Calculated properties

Q: What does r2SCAN+rVV10 give for SbSiTe3 (R-3)?
A: The theoretical least direct gap is 0.72 eV.
In experiments on SbSiTe3 (R-3), the band gap is 0.6 eV (powder, optical absorption edge).

Q: What does B3LYP give for BeZn$_3$S$_4$ (R3m, No. 160)?
A: The theoretical band gap is 3.86 eV.

Q: What does r2SCAN meta-GGA give for argutite (germanium oxide)?
A: The Debye mean of the sound speeds is 5.33 km/s, the highest sound speed in any direction is 9.71 km/s, the lowest sound speed in any direction is 3.38 km/s, the acoustic impedance of a polycrystal is 52.9 MRayl and the least lattice thermal conductivity at 300 K by Cahill's model is 1.61 W/(m K).

Task: estimate the G0W0@r2SCAN (with r2SCAN's spin-orbit coupling added) result for NbLa$_2$KO$_6$ (C2/m, No. 12).
Answer: theoretical least direct gap by G0W0 with spin-orbit coupling 5.75 eV and theoretical excess of the least direct gap over the band gap by G0W0 with spin-orbit coupling 0.02 eV

Q: What does HSE06 hybrid DFT give for Sc$_2$CaTe$_4$ (P2/m, No. 10)?
A: The lattice thermal conductivity in HSE06 at 300 K in the best direction is 4.83 W/(m K).

Q: What does HSE06 hybrid DFT give for monoclinic lanthanum dititanate?
A: The volume is 12.7 Å³ per atom.
Measurements on it find a volume of 12.65 Å³/atom (diffraction).

Q: What does r2SCAN meta-GGA give for the (001) surface of AgAl5Se8 (P-42m) (remark: may be polar)?
A: The surface energy is 0.47 J/m².

Task: estimate the r2SCAN, of the electrons alone, at long wavelengths result for Mg$_2$BaSe$_3$ (Cmcm, No. 63).
Answer: birefringence 0.039 and refractive index 2.310

Q: What does r2SCAN meta-GGA give for C40 tantalum digermanide?
A: The logarithmic mean energy of the phonons that couple in r2SCAN is 16.1 meV, the London penetration depth without defects in r2SCAN is 65 nm, the coherence length without defects in r2SCAN is 133 nm, the spread of the superconducting gap over the Fermi surface in r2SCAN is 26 % and the product of λ and the phonons' mean square energy in r2SCAN is 201 meV².

Q: What does HSE06 hybrid DFT give for Mg$_2$SbN$_3$ (C2/m, No. 12)?
A: The energy of formation is -0.39 eV per atom.

Q: What does r2SCAN meta-GGA give for the strontium monoaluminate(102) surface (P2$_1$/m, No. 11)?
A: The surface energy is 1.16 J/m².

Q: What does r2SCAN meta-GGA give for NiMg$_3$O$_4$ (Pm$\bar{3}$m, No. 221)?
A: The lowest optical vibration at Γ is 225 cm⁻¹.

Task: estimate the r2SCAN+rVV10 result for RuMo$_3$Nb$_6$ (P2$_1$/m, No. 11).
Answer: bulk modulus 224 GPa

Task: estimate the HSE06 with independent particles result for magnesium zirconium trioxide (R3c, No. 161).
Answer: Abbe number on HSE06's bands 44.7, electronic permittivity by independent particles on HSE06's bands 3.64 and absorption coefficient at 193 nm on HSE06's bands 0 per μm

Q: What does r2SCAN meta-GGA give for the (10-1) surface of Sr2GeS4 (P21/m)?
A: The ionization potential is 4.58 eV.

Task: estimate the r2SCANh result for Sc2W3O12 (Pbcn).
Answer: net moment 0.00 μB per atom

Q: What does r2SCAN with the coupling to phonons give for Ru$_5$Zr$_4$Y (P4/mmm, No. 123)?
A: The Sommerfeld coefficient γ in r2SCAN, with any correction for spin-orbit coupling is 6.77 mJ/(mol K²).

Q: What does r2SCAN, at 300 K with vibrations give for SnGaEu (P6$_3$/mmc, No. 194)?
A: The volume at 300 K with vibrations by r2SCAN is 27.13 Å³ per atom.
In the lab, it shows a volume of 26.69 Å³/atom (292 K, diffraction).

Q: What does r2SCAN meta-GGA give for the AuHf$_2$(105) surface (I4/mmm, No. 139)?
A: The surface energy is 1.88 J/m².

Q: What does DD-RSH-CAM with spin-orbit coupling give for scheelite zirconium orthogermanate?
A: The theoretical excess of the least direct gap over the band gap by DD-RSH-CAM is 0.18 eV.

Q: What does r2SCAN meta-GGA give for double perovskite ScCa$_2$SbO$_6$?
A: The density is 4.68 g/cm³, the energy above competing phases is -54 meV/atom and the cohesive energy is 5.74 eV/atom.

Q: What does Boltzmann equation in r2SCAN give for Mn$_3$NiY$_4$O$_{12}$ (P$\bar{1}$, No. 2) (remark: without scattering by electrons or spins)?
A: The ratio of the best direction's lattice thermal conductivity to the worst's at 300 K by the Boltzmann equation in r2SCAN is 1.13, the lattice thermal conductivity in its worst direction at 300 K by the Boltzmann equation in r2SCAN is 5.57 W/(m K) and the mean lattice thermal conductivity at 300 K by the Boltzmann equation in r2SCAN is 5.99 W/(m K).

Task: estimate the DFT (PBEsol) result for Sc$_{10}$As$_3$Te$_3$ (P$\bar{6}$2m, No. 189).
Answer: net moment 0.00 μB per atom

Task: estimate the isotropic Eliashberg theory in r2SCAN result for Ti3Cu2 (I4/mmm).
Answer: superconducting temperature by isotropic Eliashberg theory 20.8 K